Simulation summary

Crystal, Space group, Method, Remark, Result, observed
tetragonal Si3O4N2H2, I-42m, r2SCAN meta-GGA, -, crystal density 1.81 g/cm^3; energy relative to the most stable decomposition products 12 meV atom⁻¹; cohesion energy 5.60 eV/atom, -
FeCoGe2, R3m, r2SCAN meta-GGA, -, volume per atom 15.4 Å3/atom, -
CrB4, Pnnm, r2SCAN meta-GGA, -, incompressibility 282 GPa, "bulk modulus = 230 GPa (powder, high-pressure X-ray diffraction)"
SiTeO5, P21/c, r2SCAN+rVV10, -, computed band gap 2.08 eV, -
tetragonal Sn3Pd2Co2Zr3, I-4m2, r2SCAN meta-GGA, the magnetic order is undecided, "largest atomic magnetic moment 1.63 Bohr magnetons; volume magnetization μ_0M 0.14 T; unsigned degree of spin polarisation at E_F 8 %; lowest energy among non-FM spin configurations, referenced to FM 1 meV per magnetic atom", -
rhombohedral VCuF3, R-3c, r2SCAN+U, -, volume per atom 12.0 Å3/atom, -
monoclinic Ti2SrH6, Cm, r2SCAN meta-GGA, -, crystal density 3.45 g/cm^3; energy relative to the most stable decomposition products 56 meV atom⁻¹; cohesion energy 3.32 eV/atom; electronic DOS g(E_F) 0.22 per eV per atom, -
CrVO4-type vanadium(III) orthophosphate, -, r2SCAN+U, -, computed minimum direct band gap 1.52 eV, -
orthorhombic NbMg2N3, Cmme, r2SCAN meta-GGA, -, magnetic moment per atom 0.00 μ_B/atom, -
NbNi3P3, P63/mmc, r2SCAN+rVV10, -, volume per atom 13.0 Å3/atom, -
Rh3F4, P3, r2SCAN meta-GGA, -, crystal density 7.51 g/cm^3; energy relative to the most stable decomposition products 72 meV atom⁻¹; cohesion energy 4.14 eV/atom; electronic DOS g(E_F) 0.37 per eV per atom, -
tetragonal Na3ClO6, P-42m, r2SCAN meta-GGA, -, volume per atom 13.7 Å3/atom, -
Zn3InGaN4, C2, r2SCAN meta-GGA, -, crystal density 5.33 g/cm^3; energy relative to the most stable decomposition products 67 meV atom⁻¹; cohesion energy 3.32 eV/atom, -
trigonal Mo2Fe3KO11, P321, r2SCAN+U, -, "largest atomic magnetic moment 3.81 Bohr magnetons; volume magnetization μ_0M 0.00 T; lowest energy among non-FM spin configurations, referenced to FM -203 meV per magnetic atom", -
orthorhombic AlGe2N3, Pca21, r2SCAN meta-GGA, -, volume per atom 12.8 Å3/atom, -
cubic MnW, Pm-3m, r2SCAN meta-GGA, -, magnetic moment per atom 0.67 μ_B/atom, -